1. Ca2 Pd9 Zr1 [P4/mmm, no. 123], neutral antisite zirconium on the calcium sublattice (ZrCa), 24 atoms per supercell: r2SCAN+SOC density of states within about 0.4 eV of the Fermi energy 0.534 states/eV per atom
2. Br3 Y1 [R-3, no. 148], ultrathin sheet, 1 ML: LDA electron affinity 3.73 eV
3. N6 Nb4 Ta1 Zr1 [P3m1, no. 156]: r2SCAN-L density of states within about 0.4 eV of the Fermi energy 0.252 states/eV per atom
4. fluorite-type NiSi<sub>2</sub>, substitutional chromium on the nickel site (CrNi), sublattice concentration 1/16: HSE06 (remark: doubtful) substitutional energy 1.09 eV
5. As2 Ca1 Ge2 [R-3m, no. 166], ultrathin sheet, 1 ML: r²SCAN IP 4.68 eV
6. Zr<sub>3</sub>AlC<sub>2</sub> MAX phase, substitutional germanium on the carbon site (GeC), sublattice concentration 1/12: MACE-MPA-0 (machine-learned potential) substitutional energy 2.45 eV
7. Ag3 P11 [Cm, no. 8], substitutional tin on the phosphorus site (SnP) (site 5 of 7), sublattice concentration 1/22: GGA-PBEsol substitutional energy 0.67 eV
8. Pt2 S3 [R-3m, no. 166], neutral sulfur vacancy (VS) (site 2 of 3), S-rich case, periodic cell with 30 atoms: HSE06+D3(BJ) (remark: doubtful: it includes the strain energy of another functional's geometry) ΔE<sub>f</sub> 2.72 eV
9. fluorite CaF<sub>2</sub>, substitutional potassium on the calcium site (KCa), with 25% potassium: HSE06 computed maximum gap around the Fermi energy 8.264 eV, computed energy gap between occupied and unoccupied states 0.000 eV, total magnetization of the cell 1 μB, largest local magnetic moment (spin contribution) 0.122 μB; vs observed: undoped CaF2 (Fm-3m): band gap 12.0 eV
10. Ge1 O8 Sn3 [C222, no. 21], neutral oxygen vacancy (VO) (site 2 of 3), 36-atom supercell, elemental reference states: HSE06 (remark: doubtful: it includes the strain energy of another functional's geometry) ΔE<sub>f</sub> 3.95 eV
11. Sc6 Sn1 Zn5, film, in (010) orientation,, t<sub>film</sub> ≈ 7 Å, surface ∥ parent {110}_cubic, outermost Sc → Lu: GGA-PBEsol density of states within about 0.2 eV of the Fermi energy 0.788 states/eV per atom
12. (100)-oriented Ba1 Se4 Ti1 Zn1 surface [P4/nbm, no. 125], slab thickness = 8.1 Å: vdW-DF-cx (remark: doubtful: it includes the strain energy of another functional's geometry) surface energy per unit area 0.34 J/m2
13. Ag1 Ca2 Ga6 Sn1 [C222, no. 21], substitutional titanium on the calcium site (TiCa), sublattice concentration 1/6: SOGGA11 (remark: doubtful: it includes the strain energy of another functional's geometry) substitutional energy 2.63 eV
14. Al4 Cr1 Ru5 [P4/mmm, no. 123]: GGA-PBEsol polycrystalline shear wave velocity 3.790 km s⁻¹, θ<sub>D</sub>^el 533.9 K
15. (010)-oriented Al3 As3 In1 Sb1 surface [Cm, no. 8], slab thickness = 8.3 Å: HISS computed E<sub>gap</sub> 1.94 eV
16. Ba1 Ni4 O8 [R-3m, no. 166]: r²SCAN (remark: doubtful: the average over energy may be far from the value at the Fermi level itself, and can even change the other way) density of states within about 0.4 eV of the Fermi energy 0.390 states/eV per atom, spin polarization P close to the Fermi level 13.73 %
17. URh2Ge2 [P4/nmm], (100) surface, 4.1 Å film: r²SCAN (remark: not the ground state) density of states within about 0.2 eV of the Fermi energy 0.608 states/eV per atom, spin polarization P close to the Fermi level 36.62 %, largest local magnetic moment (spin contribution) 2.173 μB
18. Al7P6As [Imm2], Sn substituting for Al (site 1 of 4), 1 in 14: r2SCAN+D3(BJ)-ATM substitutional energy 2.30 eV
19. Ga1 In3 Sb4 [C2, no. 5], substitutional tellurium on the antimony site (TeSb) (site 1 of 2), sublattice concentration 1/12: HSE06 density of states within about 0.4 eV of the Fermi energy 0.356 states/eV per atom
20. (11-20)-oriented As1 S1 Sc2 surface [R-3m, no. 166], slab thickness = 13.1 Å: GGA-PBEsol density of states within about 0.2 eV of the Fermi energy 0.498 states/eV per atom
21. orthorhombic CaZrO<sub>3</sub>: MACE-MPA-0 (machine-learned potential) E<sub>form</sub> -3.41 eV per atom; vs observed: formation enthalpy -1766.9 kJ/mol, or -3.6625 eV/atom (298 K)
22. Co1 Sn1 Ti4 [P4/mcc, no. 124]: HSE06 density of states within about 0.4 eV of the Fermi energy 0.833 states/eV per atom
23. C1 Rh3 Sc1 [Pm-3m, no. 221], neutral interstitial oxygen (O<sub>i</sub>), 35-atom supercell, elemental reference states: HSE06 (remark: doubtful: it includes the strain energy of another functional's geometry) ΔE<sub>f</sub> -0.58 eV
24. Pb5 S1 Se3 Te1 [Cm, no. 8], neutral antisite lead on the selenium sublattice (PbSe) (site 1 of 3), 30-atom supercell, elemental reference states: optB88-vdW (remark: doubtful: it includes the strain energy of another functional's geometry) ΔE<sub>f</sub> 2.68 eV
25. Fe1 Mn2 S4 [Cm, no. 8], substitutional germanium on the manganese site (GeMn) (6-fold site), sublattice concentration 1/8: PBEsol+DMFT largest local d moment surviving at long times in the paramagnet 3.965 μB, maximum instantaneous local moment of a d shell 4.075 μB
26. (010)-oriented Hg2 Te3 Zn1 surface [Cc, no. 9], slab thickness = 20.3 Å: HSE06 computed minimum direct band gap 1.058 eV
27. Al1 Na1 O6 Pb2 [R3, no. 146]: r²SCAN unit-cell parameter a 5.406 angstrom, lattice constant c 14.47 angstrom
28. (11-20)-oriented As1 Mn1 Rh1 surface [P6<sub>3</sub>mc, no. 186], slab thickness = 4.0 Å: r²SCAN total magnetic moment per atom 1.46 μB per atom
29. (100)-oriented Cu1 Fr1 O1 surface [Cmcm, no. 63], slab thickness = 12.2 Å: MS0 electron affinity 1.28 eV
30. BaCaNi4Ge2 [P-6m2], (11-20) surface, 8.1 Å film: GGA-PBEsol (remark: doubtful) density of states within about 0.2 eV of the Fermi energy 0.801 states/eV per atom
31. Ga1 In1 Pt1 [F-43m, no. 216]: r²SCAN D<sub>calc</sub> 10.60 g/cc, mean nearest-neighbor separation 2.683 angstrom, mean bond length at the In site for 4-fold coordination 2.683 angstrom, mean bond length at the Ga site for 4-fold coordination 2.683 angstrom
32. GeC [P42/mnm]: GGA-PBEsol compression modulus 172 GPa